Simulation summary

Ni4BeAl2Si (#1), ISPIN = 1
functional: r²SCAN
V/N: 11.0 A^3/atom

Ra2Sr(O2)3 (#12)
functional: HSE
V/N: 16.7 A^3/atom

CuNiF5 (P-1)
functional: r²SCAN+U
V/N: 13.6 A^3/atom

RbBr5 (#100)
functional: r²SCAN+rVV10
V/N: 32.9 A^3/atom

MnAs (#225)
functional: HSE
V/N: 18.5 A^3/atom
experiment: MnAs (Pnma): volume 16.73 Å³/atom (diffraction)

Ca2LaBiO6 (P21)
functional: GGA-PBE
V/N: 14.8 A^3/atom

CoMoCl6 (#5)
functional: r²SCAN+U
V/N: 25.7 A^3/atom

KNb3O2N4 (C2/c)
functional: r²SCAN+rVV10
V/N: 14.6 A^3/atom

Rb2LiLaH5 (#129)
functional: GGA-PBE
V/N: 18.2 A^3/atom

Ba2OsMoO6 (#225)
functional: r²SCAN+U
V/N: 13.5 A^3/atom

LiZr2(PO4)3 (#167)
functional: r²SCAN
V/N: 13.8 A^3/atom
experiment: LiZr2(PO4)3 (P21/c): volume 13.55 Å³/atom (diffraction)

VMnGe (#189)
functional: r²SCAN
V/N: 14.4 A^3/atom